{"compound": "hexagonal LiSiB", "space_group": "P6_3mc", "system": "(10-13)-oriented surface", "method": "r²SCAN", "remark": "may be polar", "γ_surf [J/m2]": 1.56}
{"compound": "trigonal In2Te", "space_group": "P-3m1", "method": "r2SCAN+rVV10", "calculated bandgap energy [eV]": 0.00}
{"compound": "trigonal Ca2GeO4", "space_group": "P-3m1", "method": "AFQMC on cohesion (with the RPA's size correction)", "AFQMC cohesive energy [eV/atom]": 5.426, "proportion of the cohesion energy arising from correlation effects [%]": 35}
{"compound": "VTeS", "space_group": "C2/m", "system": "no spin", "method": "r2SCAN+rVV10", "mean atomic volume [Å^3/atom]": 20.5}
{"compound": "ZnRu2O6", "space_group": "P321", "method": "r²SCAN", "largest atomic magnetic moment [Bohr magnetons]": 1.15, "μ_0M_s [T]": 0.00, "magnitude of the spin polarisation P at the Fermi energy [%]": 4, "ferromagnetic stabilization energy relative to the lowest competing magnetic order [meV per magnetic atom]": -165}
{"compound": "monoclinic Al4SiO8", "space_group": "C2/m", "method": "diffusion Monte Carlo on cohesion (with LDA's fixed nodes)", "DMC cohesive energy [eV/atom]": 6.44}
{"compound": "wolframite-type MgWO4", "space_group": "P2/c", "method": "the RPA on the volume (on r2SCAN's orbitals)", "RPA equilibrium volume [Å^3/atom]": 10.89, "measured": "volume 10.98 Å³/atom (diffraction)"}
{"compound": "monoclinic Ba3As14", "space_group": "P2_1/c", "method": "r²SCAN", "magnetization M [μB/atom]": 0.00}